According to GGA-PBE, MnNi4B2Ge in I4/mcm has a largest single-site spin moment (m_max) of 2.440 μB.

According to vdW-DF-cx, BaSrFeBiO6 in No. 216 (remark: not the ground state) has a largest single-site spin moment (m_max) of 2.443 μB.

At the HSE level, an isolated sheet of CoNiO4 (uniaxial strain ε_xx = -2%, x ∥ shortest lattice vector) shows a largest single-site spin moment (m_max) of 0.997 μB.

At the HSE level, CdFeC2O6 in R-3 shows a largest single-site spin moment (m_max) of 3.705 μB.

According to LDA, Re2Se4Cl5 in P1 has a largest single-site spin moment (m_max) of 0.672 μB.

At the SCAN level, FeGa2Te4 in No. 111 shows a largest single-site spin moment (m_max) of 3.284 μB.

At the WC level, TiVO3 in R-3 shows a largest single-site spin moment (m_max) of 1.815 μB.

At the GGA-PBE level, MnCa4S5 in P-6m2 shows a largest single-site spin moment (m_max) of 4.373 μB and a directionally averaged hole effective mass (harmonic mean) of 2.995 m_e.

At the GGA-PBE level, La6Co6As17 in No. 217 shows a largest single-site spin moment (m_max) of 0.000 μB.

At the HSEsol level, H4MnO2Cl2 in No. 12 shows a largest single-site spin moment (m_max) of 4.583 μB.

At the GGA-PBE level, Lu3Ni6Si2 in No. 229 shows a largest single-site spin moment (m_max) of 0.000 μB.

At the HSE level, VMoN2 in P4/mmm (on the lattice of HfMoN2) (remark: doubtful) shows a largest single-site spin moment (m_max) of 1.797 μB.

At the GGA-PBE level, LaNdCuO4 in No. 107 (-1.6% axial strain in the [110] direction) shows a largest single-site spin moment (m_max) of 2.668 μB and a σ (uniaxial, tension positive) of -4.290 GPa.

According to PBEsol0, Bi2FeAlO6 in No. 146 (ε_biax = +1% in the (0001) plane) (remark: not the ground state) has a largest single-site spin moment (m_max) of 4.192 μB.

According to GGA-PBE, Nb5Cr4Ni4Ge in No. 140 has a largest single-site spin moment (m_max) of 0.000 μB.

According to LDA, Sr2CoVO6 in No. 123 (pressurized to 16 GPa) (remark: doubtful) has a largest single-site spin moment (m_max) of 0.925 μB.

According to GGA-PBEsol, ordered Na0.5Li0.5Mn2S4 in No. 216 has a largest single-site spin moment (m_max) of 2.496 μB.

According to r²SCAN, La2FeAlO6 in P4/mmm has a largest single-site spin moment (m_max) of 4.128 μB.

According to LDA, PbMnS3 in No. 186 has a largest single-site spin moment (m_max) of 2.603 μB.

At the PBE+U level, CaCoP2O7 in P-1 shows a largest single-site spin moment (m_max) of 2.760 μB.

At the r²SCAN level, NbVO4 in No. 109 shows a largest single-site spin moment (m_max) of 1.724 μB.

At the PBE+U level, AgFeSi2O6 in No. 15 shows a largest single-site spin moment (m_max) of 4.340 μB.

At the GGA-PBEsol level, Ca2CoVO6 in P4/mmm (remark: doubtful) shows a largest single-site spin moment (m_max) of 1.421 μB.

At the r²SCAN level, LiCrSnO4 in No. 74 shows a largest single-site spin moment (m_max) of 2.910 μB.

According to LAK, hexagonal perovskite rubidium nickel chloride has a largest single-site spin moment (m_max) of 1.617 μB. When it is measured, the ordered moment is 1.6 μB (for Ni, extrapolated to 0 K).

At the r²SCAN level, MnAl2Te4 in No. 42 shows a largest single-site spin moment (m_max) of 4.295 μB.

According to r²SCAN, InTiF4 in No. 215 has a largest single-site spin moment (m_max) of 0.898 μB.

According to GGA-PBE, FePS3 in C2/m (remark: not the ground state) has a largest single-site spin moment (m_max) of 3.087 μB. When FePS3 (C2/m) is measured, the ordered moment is 4.52 μB (monoclinic layered, single crystal, for Fe, 2 K, single-crystal neutron diffraction).

According to r²SCAN, CuMnTiO4 in No. 74 has a largest single-site spin moment (m_max) of 3.870 μB.

According to r²SCAN, Rh3FeO6 in No. 65 has a largest single-site spin moment (m_max) of 3.930 μB.

At the PBE+D3(BJ) level, Nb3MoS8 in No. 187 shows a largest single-site spin moment (m_max) of 0.002 μB.

According to GGA-PBEsol, VNF in No. 65 (in the unit cell of NbNF) (remark: doubtful) has a largest single-site spin moment (m_max) of 1.289 μB.